Within r²SCAN, BaScSiF [P4/nmm] (+1.5% biaxial strain in the (100) plane, other dimensions held) is found to have a frequency of the lowest Γ-point optical mode (negative values denote imaginary frequencies) of 54.49 1/cm.

As measured, MoTe2 (P21/m) has a formation enthalpy of -84 kJ/mol (powder, 298.15 K, quoted from O'Hare and Hope). Within r²SCAN+rVV10, 2H-MoTe2 [P63/mmc] is found to have a formation energy of -0.31 eV atom⁻¹.

orthorhombic Hf$_{2}$ZrPt$_{3}$Ni$_{3}$Zn$_{3}$ [Imm2, No. 44] was studied in HSE, where its average volume per atom equals 15.3 A^3/atom.

CaAu3B [P4mm] was studied in AM05, where its average volume per atom equals 17.3 A^3/atom.

Within LDA, VSn2I6 [C2/m] is found to have a net magnetization of 0.33 μB/atom.

CaMg2La [Fm-3m] was studied in GGA-PBEsol, where its average volume per atom equals 30.1 A^3/atom.

Within AM05, GaAl2BN4 [I-4] is found to have an average electron effective mass of 0.46 m_0.

monoclinic BiRhI$_{6}$ [C2, No. 5] was studied in HSE06+D3(BJ), where its average volume per atom equals 35.9 A^3/atom.

tetragonal Al$_{2}$SnSe [I$\bar{4}$2d, No. 122] was studied in GGA-PBEsol, where its theoretical E$_{gap}$ equals 0.86 eV.

monoclinic ZrSe$_{3}$ [P2$_{1}$/m, No. 11] was studied in HSE06+D3(BJ), where its theoretical minimum vertical band gap equals 1.076 eV.

cubic CsLiSeO$_{4}$ [F$\bar{4}$3m, No. 216] was studied in AM05, where its frequency of the lowest Γ-point optical mode (negative values denote imaginary frequencies) equals -76.30 1/cm, its mean electronic dielectric constant ε$_{∞}$ equals 2.388, its polarization-averaged long-wavelength refractive index equals 1.545 and its n$_{e}$ − n$_{o}$ equals 0.000.

orthorhombic HfZr$_{2}$Ta$_{3}$Mn$_{6}$ [Cmmm, No. 65] was studied in SevenNet-l3i5 (machine-learned potential), where its average volume per atom equals 15.5 A^3/atom.

tetragonal Ta$_{3}$Ru [P4/mmm, No. 123] was studied in r²SCAN+rVV10, where its electronic DOS in a window of about ±0.2 eV centered on the Fermi energy equals 0.371 states/eV per atom and its mean Fermi speed equals 6.246 10⁵ m/s.

orthorhombic GeSi$_{11}$ [Pmm2, No. 25] was studied in LDA, where its formation energy equals 0.01 eV atom⁻¹.

Within BLYP, Hf2Zr2As [P-3m1] is found to have an average volume per atom of 23.1 A^3/atom.

Within HSE, GeSnSTe [C2/m] is found to have a formation energy of -0.17 eV atom⁻¹.

Within rev-vdW-DF2, tetragonal PtMn [P4/mmm, No. 123] (-1.6% uniaxial strain along [001]) is found to have a net magnetization of 0.00 μB/atom.

hexagonal Pd$_{2}$AuZn$_{6}$ [P$\bar{6}$2m, No. 189] was studied in GGA-PBEsol, where its electrical resistivity at 300 K equals 10.1 μΩ·cm.

In the lab, Pb (P63/mmc) shows a volume of 29.31 Å³/atom (diffraction). hcp Pb [P6$_{3}$/mmc, No. 194] was studied in N12, where its average volume per atom equals 30.4 A^3/atom.

Within PET-MAD-S 1.6 (machine-learned potential), rhombohedral Mg$_{2}$Zn$_{3}$Se$_{2}$Te$_{3}$ [R3m, No. 160] is found to have a G$_{Hill}$ of 20.31 GPa, a Hill Young's modulus E$_{H}$ of 53.06 GPa, a C$_{11}$ of 77.77 GPa, a C$_{12}$ of 30.46 GPa, a C$_{13}$ of 26.72 GPa and a C$_{33}$ of 86.89 GPa.

Within GGA-PBEsol, trigonal B$_{3}$PAsSb [P3m1, No. 156] is found to have a hole effective mass (harmonic mean over directions) of 0.266 m_0, a G$_{Hill}$ of 115.6 GPa, a Hill Young's modulus E$_{H}$ of 268.6 GPa, a C$_{11}$ of 294.1 GPa and a C$_{12}$ of 54.49 GPa.

Within GGA-PBEsol, monoclinic VNbW$_{2}$C$_{2}$ [Pm, No. 6] is found to have a formation energy of -0.34 eV atom⁻¹.

tetragonal MoMgZn$_{2}$ [P4/mmm, No. 123] was studied in r²SCAN+SOC, where its theoretical E$_{gap}$ equals 0.00 eV.

tetragonal Hf$_{2}$ZrGeO$_{8}$ [I$\bar{4}$, No. 82] was studied in GGA-PBEsol, where its frequency of the lowest Γ-point optical mode (negative values denote imaginary frequencies) equals 111.2 1/cm.

As measured, SrSe (Fm-3m) has a bulk modulus of 45 GPa. hexagonal SrSe [P6$_{3}$/mmc, No. 194] was studied in r²SCAN, where its compression modulus equals 44 GPa.

In experiments on SrO2 (I4/mmm), the volume is 13.76 Å³/atom (diffraction). Within r²SCAN, monoclinic SrO$_{2}$ [C2/c, No. 15] is found to have an average volume per atom of 15.0 A^3/atom.

Within SevenNet-0 (machine-learned potential), triclinic Cu$_{2}$BiAlOSe$_{3}$ [P1, No. 1] (remark: without LO-TO splitting) is found to have a highest optical phonon frequency at Γ of 672 1/cm.

Within PET-OMAD-S (machine-learned potential), rhombohedral ordered Sn$_{0.5}$Ge$_{0.2}$Si$_{0.3}$ [R3m, No. 160] is found to have a G$_{Hill}$ of 21.48 GPa, a Hill Young's modulus E$_{H}$ of 56.56 GPa, a C$_{11}$ of 78.58 GPa, a C$_{12}$ of 34.00 GPa, a C$_{13}$ of 35.33 GPa and a C$_{33}$ of 98.44 GPa.

Within GGA-PBEsol, orthorhombic MgNiO$_{2}$ [Pmmm, No. 47] (-3% uniaxial strain along [001]) is found to have an average volume per atom of 8.8 A^3/atom.

trigonal Fe$_{2}$CoIr$_{6}$ [P$\bar{3}$1m, No. 162] was studied in HSE, where its theoretical E$_{gap}$ equals 0.00 eV.

Within PET-OMAD-S (machine-learned potential), orthorhombic C$_{5}$Si$_{3}$ [Amm2, No. 38] is found to have an average volume per atom of 9.7 A^3/atom.

tetragonal CaRuN [P4$_{2}$/mmc, No. 131] was studied in r²SCAN, where its formation energy equals -0.53 eV atom⁻¹.